Simulation summary

| compound | space group | system | functional | remark | ω_max(Γ) [cm-1] | observed |
|---|---|---|---|---|---|---|
| Nb2S | P4/nmm | +3% uniaxial strain along [110], other dimensions held | GFN1-xTB (tight binding) | doubtful: it relaxed to a cell whose proportions differ from the given one's by over 8%; without LO-TO splitting | 240 | - |
| InSe | C2/m | -4.5% uniaxial strain along [001] | HSE06+D3 | without LO-TO splitting | 226 | unstrained InSe (γ (3R), R3m): highest zone-centre phonon 225 cm⁻¹ (single crystal, A1 nonpolar mode, Raman scattering) |
| BaRuIn3 | Pm-3m | - | SevenNet-0 (machine-learned potential) | without LO-TO splitting | 217 | - |
| AgSnSeF | P4/nmm | - | SevenNet-0 (machine-learned potential) | without LO-TO splitting | 221 | - |
| Zr6Cr3Ir2Pt | Cmmm | - | SevenNet-0 (machine-learned potential) | without LO-TO splitting | 247 | - |
| Ti2In | Cmcm | - | HSEsol | without LO-TO splitting | 297 | - |
| InAl2PBi2 | P3m1 | - | DFT (r2SCAN) | without LO-TO splitting | 324 | - |
| In3Al3Sb2As4 | P3m1 | biaxially strained by -1% in the (11-20) plane | MACE-MPA-0 (machine-learned potential) | without LO-TO splitting | 344 | - |
| SrPtSb2 | Cmmm | - | DFT-PBEsol | without LO-TO splitting | 189 | - |
| CsInC2S6 | R-3 | - | DFT-PBEsol | without LO-TO splitting | 904 | - |
| Sr2HfSe4 | Pbam | at the lattice parameters of Sr2HfS4 | DFT (r2SCAN) | without LO-TO splitting | 237 | - |
| CsCl-type KH | Pm-3m | - | DFT (LDA) | without LO-TO splitting | 487 | - |
| In7As2Sb5 | R3m | uniaxial strain ε = +0.75% along [11-20] | DFT-PBEsol | without LO-TO splitting | 203 | - |
| wurtzite InN | P63mc | +3% shear strain between [1-100] and [0001] | GFN1-xTB (tight binding) | without LO-TO splitting | 432 | InN (F-43m): highest zone-centre phonon 457 cm⁻¹ (film, Raman scattering) |
| ordered Ga0.625Al0.375P | R3m | - | DFT (r2SCAN) | without LO-TO splitting | 474 | - |
| Ga2PbBr6 | R3 | biaxially strained by -3% in the (0001) plane | rVV10 | without LO-TO splitting | 292 | - |
| Rb2NaAgTiS4 | C222 | on the lattice of Rb2NaAgTiSe4 | DFT-PBEsol | without LO-TO splitting | 408 | - |
| H3S2 | P1 | - | rVV10 | without LO-TO splitting | 2570 | - |
| Ti2Ni | I4/mcm | - | DFT (r2SCAN) | without LO-TO splitting | 288 | - |
| Ga2IBr | C2/m | - | r2SCAN+D3(BJ) | without LO-TO splitting | 328 | - |
| Rh2ZnIn | P4/mmm | +2% (110) biaxial strain, out-of-plane dimension fixed | DFT-PBEsol | without LO-TO splitting | 199 | - |
| SrSnTeO6 | P312 | - | DFT (r2SCAN) | without LO-TO splitting | 686 | - |
| BiTaO4 | I41/a | - | DFT (r2SCAN) | without LO-TO splitting | 808 | - |
| α-MoO3 | Pnma | - | r2SCAN+rVV10 | without LO-TO splitting | 1059 | highest zone-centre phonon 996 cm⁻¹ (298 K, b_u Mo-O stretch, infrared) |
| Sr2SeTe | R-3m | - | DFT-PBEsol | without LO-TO splitting | 157 | - |
| MgP2O6 | P-31m | - | DFT-PBEsol | without LO-TO splitting | 893 | - |
| ordered Si0.125Ge0.875 | I-42m | - | DFT (r2SCAN) | without LO-TO splitting | 389 | - |
| MoPt3 | Pmmn | +1.6% (100) biaxial strain, out-of-plane dimension fixed | DFT-PBEsol | without LO-TO splitting | 190 | - |
| Sc2SbBi | P63/mmc | - | PET-OMat-S (machine-learned potential) | without LO-TO splitting | 235 | - |
| Ti3Rh | Fm-3m | - | DFT (r2SCAN) | not the ground state; without LO-TO splitting | 238 | - |
| AlSCl | P3m1 | - | DFT (LDA) | without LO-TO splitting | 579 | - |
| ScYAlN3 | P-3m1 | - | DFT-PBEsol | without LO-TO splitting | 672 | - |